Simulation summary

Zr3TiN4 (Pm-3m) was studied in PBEsol, where its atomic volume equals 11.3 Å³ per atom.
orthorhombic TaWMo2 (Cmm2, #35) was studied in PBEsol, where its atomic volume equals 15.9 Å³ per atom.
hexagonal close-packed lithium metal (-1.5% strain applied along the [0001] axis) was studied in r2SCAN, where its atomic volume equals 20.8 Å³ per atom. In the lab, unstrained Li (P63/mmc) shows a volume of 21.34 Å³/atom (78 K, diffraction).
cubic barium fluoride (Fm-3m, #225) (at a pressure of 12 GPa) was studied in PBEsol, where its atomic volume equals 16.7 Å³ per atom. Measurements on BaF2 (Fm-3m) at ambient pressure find a volume of 19.86 Å³/atom (diffraction).
rhombohedral Cd2STe (R3m, #160) was studied in PBEsol, where its atomic volume equals 29.3 Å³ per atom.
Within PBEsol, B2 CaCd (Pm-3m) is found to have an atomic volume of 26.8 Å³ per atom.
L21 AuAgZn2 was studied in PET-OMAD-S (machine-learned potential), where its atomic volume equals 15.2 Å³ per atom. Experimentally, AuAgZn2 (Fm-3m) has a volume of 15.60 Å³/atom (diffraction).
cubic BeHg3Te4 (P-43m, #215) was studied in PBE, where its atomic volume equals 32.8 Å³ per atom.